As measured, undoped TlBiS2 (R-3m) has a band gap of 0.4 eV. SCAN gives a neutral S vacancy defect (Vac_S) in thallium bismuth disulfide (R-3m, rhombohedral) (28-atom supercell) a calculated largest gap near EF of 0.719 eV and a calculated electronic gap between occupied and empty levels of 0.719 eV.
Experimentally, undoped TiO2 (anatase, I41/amd) has a band gap of 3.23 eV. PBEsol predicts that a Cl-for-O substitution (Cl_O) (2-fold site) in titanium(IV) oxide (Pnma, orthorhombic) (1 of 16 replaced) has a calculated largest gap near EF of 2.778 eV and a calculated electronic gap between occupied and empty levels of 0.000 eV.
PBE predicts that a neutral Hf-on-Zr antisite in BaSrHfZrO6 (P4/mmm) (40-atom cell) has a calculated largest gap near EF of 3.457 eV and a calculated electronic gap between occupied and empty levels of 3.457 eV.
PBE gives Sc2GaN3 (P-1) a calculated largest gap near EF of 0.846 eV and a calculated electronic gap between occupied and empty levels of 0.846 eV.
r2SCAN+rVV10 predicts that a neutral Na vacancy defect (Vac_Na) in NaCrSe2 (R-3m, rhombohedral) (28-atom supercell) (remark: doubtful: the moment doesn't fit the electron count, so bands are partly filled on this k-mesh) has a calculated largest gap near EF of 1.060 eV and a calculated electronic gap between occupied and empty levels of 0.000 eV.
Experiment gives undoped AlP (F-43m) a band gap of 2.5 eV (0 K). HSE06 gives a Zn-for-Al substitution (Zn_Al) in zinc-blende aluminum monophosphide (F-43m, cubic) (1 of 27 replaced) a calculated largest gap near EF of 1.990 eV, a calculated electronic gap between occupied and empty levels of 0.000 eV and a maximum atom-resolved spin moment of 0.059 μB.
WC predicts that neutral interstitial O (O_i) in ordered Hg0.5Zn0.5S (R3m, rhombohedral) (28-atom supercell) has a calculated largest gap near EF of 0.429 eV and a calculated electronic gap between occupied and empty levels of 0.429 eV.
HSE03 predicts that a neutral Ge vacancy defect (Vac_Ge) (site 1 of 2) in HfGe2SiO8 (P2, monoclinic) (24-atom supercell) has a calculated largest gap near EF of 3.177 eV, a calculated electronic gap between occupied and empty levels of 0.576 eV, a net spin magnetisation per cell of 4 μB and a maximum atom-resolved spin moment of 0.687 μB.
In experiments on undoped AgAlTe2 (I-42d), the band gap is 2.3 eV. PBE0 gives a Ge-for-Al substitution (Ge_Al) in chalcopyrite silver aluminum ditelluride (1 of 10 replaced) (remark: doubtful) a calculated largest gap near EF of 1.103 eV.
Measurements on BiSeI (Pnma) find an optical gap of 1.28 eV (optical absorption). r2SCAN+D3(BJ) predicts that BiSeI (Pnma) has a calculated largest gap near EF of 1.852 eV and a calculated electronic gap between occupied and empty levels of 1.852 eV.
HSE06 predicts that B substituting for C (site 2 of 6) in ZrSiC2 (P3m1) (1 in 24) has a calculated largest gap near EF of 0.619 eV, a calculated electronic gap between occupied and empty levels of 0.000 eV, a net spin magnetisation per cell of 1 μB and a maximum atom-resolved spin moment of 0.232 μB.
PBEsol gives a neutral Al-on-Y antisite defect (Al_Y) in yttrium monoaluminate (Pnma, orthorhombic) (40-atom supercell) a calculated largest gap near EF of 5.024 eV and a calculated electronic gap between occupied and empty levels of 5.024 eV.
PBE+rVV10L gives neutral interstitial Li (Li_i) in ordered Sc0.8In0.2N (C2/m, monoclinic) (30-atom supercell) a calculated largest gap near EF of 0.734 eV and a calculated electronic gap between occupied and empty levels of 0.000 eV.
Measurements on Ga0.5Al1.5O3 (alloy, R-3c) find a band gap of 7.88 eV (film, XPS energy-loss onset). HSE06@PBE gives ordered Ga0.5Al1.5O3 (Cm, monoclinic) a calculated largest gap near EF of 5.376 eV and a calculated electronic gap between occupied and empty levels of 5.376 eV.
In the lab, undoped Ag3SbS3 (R3c) shows a band gap of 1.77 eV (single crystal, thermal gap from intrinsic conductivity, conductivity vs temperature). HSE06+D3(BJ) gives Sn substituting for Sb in pyrargyrite (Ag3SbS3) (R3c) (1 in 6) a calculated largest gap near EF of 1.301 eV, a calculated electronic gap between occupied and empty levels of 0.000 eV and a maximum atom-resolved spin moment of 0.043 μB.
PBE gives a neutral N vacancy defect (Vac_N) (site 4 of 4) in GaAl5N6 (R3, rhombohedral) (48-atom supercell) a calculated largest gap near EF of 2.630 eV and a calculated electronic gap between occupied and empty levels of 0.209 eV.
Experimentally, LiTaO3 (R3c) has an optical gap of 4.64 eV (single crystal, optical absorption). revPBE gives ferroelectric lithium metatantalate (R3c, rhombohedral) a calculated largest gap near EF of 3.757 eV and a calculated electronic gap between occupied and empty levels of 3.757 eV.
As measured, undoped GaF3 (R-3c) has a band gap of 9.8 eV. PBEsol predicts that a Hg-for-Ga substitution (Hg_Ga) in gallium(III) fluoride (R-3c, rhombohedral) (1 of 8 replaced) has a calculated largest gap near EF of 3.592 eV and a calculated electronic gap between occupied and empty levels of 0.000 eV.
As measured, undoped K2PdCl4 (P4/mmm) has an optical gap of 1.83 eV (single crystal, 8 K, optical absorption). PBEsol gives a neutral Cl vacancy defect (Vac_Cl) in potassium chloropalladite (P4/mmm, tetragonal) (biaxial ε∥ = +0.75% on (001), 28 atoms/cell) a calculated largest gap near EF of 1.697 eV and a calculated electronic gap between occupied and empty levels of 0.443 eV.
LDA gives a neutral In-on-Ga antisite defect (In_Ga) (site 2 of 3) in ordered CuIn0.25Ga0.75O2 (P2/m, monoclinic) (32-atom supercell) a calculated largest gap near EF of 0.589 eV and a calculated electronic gap between occupied and empty levels of 0.589 eV.
PBE+U predicts that a Sb-for-Ti substitution (Sb_Ti) in dolomite-type BaB2TiO6 (R-3, rhombohedral) (1 of 4 replaced) has a calculated largest gap near EF of 1.982 eV and a calculated electronic gap between occupied and empty levels of 0.115 eV.
When W0.5Mo0.5SSe (alloy, P63/mmc) is measured, the optical gap is 1.74 eV (nanostructure, UV-Vis absorbance). LDA gives ordered W0.5Mo0.5SSe (Pm, monoclinic) a calculated largest gap near EF of 0.774 eV and a calculated electronic gap between occupied and empty levels of 0.774 eV.
When Si0.5Ge0.5 (alloy, amorphous) is measured, the optical gap is 1.45 eV (film, hydrogenated a-Si,Ge:H, about 50 at.% Ge, glow discharge, Tauc plot). LDA predicts that an As-for-Ge substitution (As_Ge) (next to 1 Ge and 3 Si) in ordered Si0.5Ge0.5 (Cm, monoclinic) (1 of 18 replaced) has a calculated largest gap near EF of 0.426 eV and a calculated electronic gap between occupied and empty levels of 0.000 eV.
PBE gives a Sn-for-Al substitution (Sn_Al) in ordered AlSb0.5As0.5 (P-4m2, tetragonal) (1 of 16 replaced) a calculated largest gap near EF of 0.411 eV and a calculated electronic gap between occupied and empty levels of 0.000 eV.